Calculated properties

With SevenNet-0 (machine-learned potential), we obtain for the (0001) facet of aluminum gallium oxide AlGaO₃ [R-3, No. 148] (8.8 Å film) a surface energy of 0.89 J/m2.
Calculations on the (11-20) surface of InAlN2 [P3m1] (6.6 Å film) with DFT (PBEsol) yield a ⟨dNN⟩ of 1.932 Å, a film thickness measured between the outermost atomic centers of 5.534 Å and a min. internuclear distance of 1.783 Å.
Calculations on matlockite PbFCl [P4/nmm, No. 129] with LAK yield a calculated bandgap of 4.14 eV. Experimentally, PbFCl (P4/nmm) has an optical gap of 4.59 eV (single crystal, transmission edge).
Calculations on a Cd₂PI(11-20) slab [P3m1, No. 156] (8.7 Å film) with DFT (PBEsol) yield an ionization potential (IP) of 5.29 eV.
With DFT (PBEsol), we obtain for scandium monosulfide [Immm, No. 71] (under -0.75% of biaxial strain in the (110) plane) an electronic density of states near the Fermi level (within about 0.4 eV) of 0.500 states/eV per atom.
Calculations on the (110) facet of W-Ni compound WNi [P4/mmm, No. 123] (11.3 Å film) with LDA (VWN) (remark: doubtful: it includes the strain energy of another functional's geometry) yield a surface energy of 3.19 J/m2.
Calculations on Nᵢ⁰ in thorium platinum silicide ThPt₂Si₂ [Immm, No. 71] (under -1.2% of biaxial strain in the (100) plane, 25-atom cell) with DFT (PBEsol) yield an electronic density of states near the Fermi level (within about 0.4 eV) of 0.462 states/eV per atom.
With HSE06@PBE, we obtain for Va_Mg⁰ (site 2 of 3) in magnesium tin oxide MgSnO₂ [Pm, No. 6] (24-atom cell) a calculated largest spacing between adjacent energy levels near the Fermi level of 1.890 eV and a calculated HOMO-LUMO gap of 1.890 eV.
With vdW-DF2, we obtain for a SrZnPF(100) slab [P4/nmm, No. 129] (6.1 Å film) an electron affinity (EA) of 2.72 eV.
Calculations on a rock-salt gadolinium nitride(110) slab (7.0 Å film) with DFT (PBEsol) yield a total magnetic moment per atom of 3.50 Bohr magnetons per atom.
With DFT-LDA, we obtain for a chalcopyrite copper indium telluride(110) slab (8.7 Å film) a calculated bandgap of 0.76 eV. Experiment gives bulk CuInTe2 (I-42d) a band gap of 0.95 eV.
With PBEsol+U, we obtain for the (101) facet of lithium copper sulfide LiCuS [P4₂/mmc, No. 131] (12.7 Å film) (remark: doubtful: it includes the strain energy of another functional's geometry) a surface energy of 0.36 J/m2.
Calculations on a 2D sheet of SnGe₂Bi₃Sb₃Se₁₂ with DFT (PBEsol) yield a ⟨dNN⟩ of 2.785 Å, a thickness t measured between outermost atomic centres of 10.46 Å, a lattice constant a of 6.959 Å, a mean separation ⟨d⟩ between germanium and its 3 closest neighbors of 2.597 Å and a mean separation ⟨d⟩ between tin and its 3 closest neighbors of 2.799 Å.
Calculations on BiSb₃Te₆ [Cm, No. 8] with PBE+D3(BJ) yield an atomic volume of 32.0 A^3/atom.
Calculations on In substituting for Zr in HfZrO4 [Cmmm] (1 in 4) with DFT (PBEsol) yield a substitutional energy of 7.62 eV.
With HSE06@PBE, we obtain for the (100) facet of lithium beryllium arsenide LiBeAs [P4/nmm, No. 129] (5.6 Å film) a calculated bandgap of 1.11 eV.
With DFT (PBE), we obtain for Zn_Ni in Ag-Ni-Al compound AgNiAl [I4mm, No. 107] (1 in 9) a substitutional energy of 0.64 eV.
Calculations on the (11-20) surface of PdNi2 [P-3m1] (6.5 Å film) with DFT (PBEsol) yield a total magnetic moment per atom of 0.60 Bohr magnetons per atom.
With DFT (r2SCAN), we obtain for the (11-20) facet of titanium vanadium aluminum carbide TiV₃Al₂C₂ [P3m1, No. 156] (4.4 Å film) an electronic density of states near the Fermi level (within about 0.2 eV) of 0.446 states/eV per atom.
With SCAN, we obtain for a SiGe(010) slab [Ama2, No. 40] (22.2 Å film, hydrogen-capped) an electron affinity (EA) of 3.84 eV.
With LAK, we obtain for an Al₂AsSb(11-20) slab [R3m, No. 160] (6.3 Å film) an ionization potential (IP) of 5.26 eV.
With DFT (PBEsol), we obtain for an AgInSTe(11-20) slab [R3m, No. 160] (4.0 Å film) a ⟨dNN⟩ of 2.414 Å, a film thickness measured between the outermost atomic centers of 3.840 Å and a min. internuclear distance of 2.311 Å.
Calculations on the (100) surface of Hf3Ge2 [P4/mbm] (3.5 Å film) with PET-OMat-S (machine-learned potential) yield a surface energy of 2.08 J/m2.
Calculations on the (11-20) facet of yttrium aluminum nitride Y₃AlN₄ [R-3m, No. 166] (6.7 Å film) with DFT (PBEsol) yield an electron affinity (EA) of 1.92 eV.
With DFT (PBE), we obtain for Cd_Al in scandium aluminum nitride Sc₃Al₂N₅ [R-3m, No. 166] (1 in 8) (remark: doubtful) a net μ_spin per cell of 0.412 μB and a maximum local spin moment of 0.042 μB.
With DFT (PBE), we obtain for the lithium zinc cadmium phosphide Li₄ZnCd₃P₄ [P-43m, No. 215] (remark: doubtful) a static relative permittivity of 19.4.
With rSCAN, we obtain for the Nb-Mo-Al compound NbMoAl₁₀ [P312, No. 149] an electronic density of states near the Fermi level (within about 0.4 eV) of 0.373 states/eV per atom.
Calculations on N_O (next to 1 Cu) in strontium copper oxide Sr₂CuO₄ [I4/mmm, No. 139] (1 in 20) with DFT (PBE) yield a substitutional energy of 4.47 eV.
With DFT (PBE), we obtain for L12 Pt₃Ni [Pm-3m, No. 221] (remark: not the ground state) a total magnetic moment per atom of 0.35 Bohr magnetons per atom.
Calculations on a neutral Ti-on-Hf antisite in HfTiSe2Te2 [P3m1] (24-atom cell) with r2SCAN+D3(BJ) (remark: doubtful) yield an electronic density of states near the Fermi level (within about 0.4 eV) of 0.255 states/eV per atom.
Calculations on α-GeSe [Pnma] with PET-OMAD-S (machine-learned potential) (remark: doubtful: it includes the strain energy of another functional's geometry) yield a heat of formation of -0.22 eV/atom. When it is measured, the formation enthalpy is -50.3 kJ/mol, or -0.261 eV/atom (298.15 K, fluorine combustion calorimetry).
Calculations on HfSnSi₂O₈ [I-4m2, No. 119] with DFT (PBEsol) yield an atomic volume of 10.7 A^3/atom.